DFT results

Q: What does hybrid DFT (HSE06) give for FeB4 (No. 71)?
A: The atomic volume is 7.1 Å3/atom.
In the lab, FeB4 (Pnnm) shows a volume of 7.28 Å³/atom (diffraction).

Q: What does DFT (r2SCAN) give for Ag2MgSiS4 (No. 111) (remark: without LO-TO splitting)?
A: The highest Γ-point phonon frequency is 498 cm-1.

Q: What does rigid-ion Morse (force field) give for Ni2BaGe2O7 (No. 139) (remark: not the ground state)?
A: The B0 is 195 GPa.

Task: estimate the SevenNet-0+D3(BJ) (machine-learned potential) result for Ge3Ga3Sb3Se2S (No. 157).
Answer: Hill shear modulus 15.11 GPa, isotropic Young's modulus in the Voigt–Reuss–Hill (VRH) scheme 40.94 GPa, maximum phonon frequency at Γ (simulation cell) 275.3 cm-1, mixing energy relative to GeGaSbSe and GeGaSbS in the P3m1 structure -0.556 meV per atom and Poisson's ratio (Hill) 0.355

Task: estimate the WC result for In3SbSe2 (No. 69).
Answer: density of states N(E) averaged over approximately EF ± 0.4 eV 0.341 states/eV per atom

Task: estimate the BLYP result for TiSi4C5 (No. 82) (+1.2% biaxial strain in the (001) plane).
Answer: calculated Eg 2.08 eV

Task: estimate the DFT (r2SCAN) result for InCdBa2 (No. 225) (on the lattice of Ba2ZnIn) (remark: without LO-TO splitting).
Answer: highest Γ-point phonon frequency 96 cm-1

Q: What does DFT (PBEsol) give for Ga2Cu2Se2TeS (No. 5)?
A: The hole eff. mass (directional harmonic avg.) is 0.147 m0, the Hill shear modulus is 31.19 GPa, the isotropic Young's modulus in the Voigt–Reuss–Hill (VRH) scheme is 81.46 GPa, the maximum phonon frequency at Γ (simulation cell) is 317.2 cm-1, the mixing energy relative to CuGaSeTe and CuGaSeS in the I212121 structure is 2.187 meV per atom and the Poisson's ratio (Hill) is 0.306.

Task: estimate the DFT (PBEsol) result for Zn4W2Ti3Sc3 (No. 139) (remark: doubtful: the cell and its end members may not have kept one structure).
Answer: mixing energy relative to Ti3WZn2 and Sc3WZn2 in the P4/mmm structure 23.97 meV per atom

Q: What does DFT (PBEsol) give for Au4Ca2Ba2As3P (No. 8) (at 2 GPa)?
A: The calculated Eg is 0.00 eV.

Q: What does DFT (PBEsol) give for Cu2B2S3Se (No. 5) (+2% biaxial strain in the (001) plane, other dimensions held)?
A: The lowest zone-centre optic mode frequency (negative when imaginary) is 88.92 cm-1, the relative permittivity εr (electronic contribution, averaged over directions) is 8.974 and the directionally averaged long-wavelength refractive index is 2.996.

Q: What does hybrid DFT (HSE06) give for Ta3Ni (P4/mmm)?
A: The calculated Eg is 0.00 eV.

Q: What does DFT (r2SCAN) give for Hg2MgS3 (No. 9) (+2.4% uniaxial strain along [010])?
A: The atomic volume is 25.0 Å3/atom.

Task: estimate the HSE06+D3(BJ) result for La4Se3SAt4 (No. 8).
Answer: atomic volume 36.0 Å3/atom

Task: estimate the HSE06+D3(BJ) result for In4TeSe2S (Pm).
Answer: atomic volume 29.0 Å3/atom

Task: estimate the rVV10 result for TiTeSe2S2 (No. 2) (+2.4% biaxial strain in the (100) plane).
Answer: strain energy Es 6.474 meV per atom and mean in-plane stress (negative in compression) 1.681 GPa

Task: estimate the DFT (r2SCAN) result for Be2TeO (No. 8).
Answer: formation energy -1.41 eV/atom

Task: estimate the rVV10 result for 1T-NbTe2 (at 1 GPa).
Answer: density of states N(E) averaged over approximately EF ± 0.2 eV 0.713 states/eV per atom and ⟨vF⟩ 4.146 10⁵ m/s

Task: estimate the DFT-LDA result for graphite (C) (P63/mmc) (+1% uniaxial strain along [1-100]).
Answer: atomic volume 8.7 Å3/atom
When unstrained C (P63/mmc) is measured, the volume is 8.82 Å³/atom (diffraction).

Task: estimate the DFT (PBEsol) result for AuInSc2O6 (No. 2).
Answer: relative permittivity εr (electronic contribution, averaged over directions) 5.832 and directionally averaged long-wavelength refractive index 2.415

Task: estimate the DFT (PBEsol) result for ZnCdMg2O4 (No. 160) (remark: without LO-TO splitting).
Answer: highest Γ-point phonon frequency 587 cm-1

Task: estimate the DFT (PBEsol) result for CoSc4 (No. 2).
Answer: density of states N(E) averaged over approximately EF ± 0.4 eV 1.183 states/eV per atom

Task: estimate the AM05 result for HfTi2C3 (P-3m1) (at 5 GPa).
Answer: density of states N(E) averaged over approximately EF ± 0.4 eV 0.134 states/eV per atom

Q: What does DFT (PBEsol) give for ZnAsInS4 (No. 74)?
A: The electron effective mass m* is 0.26 m0.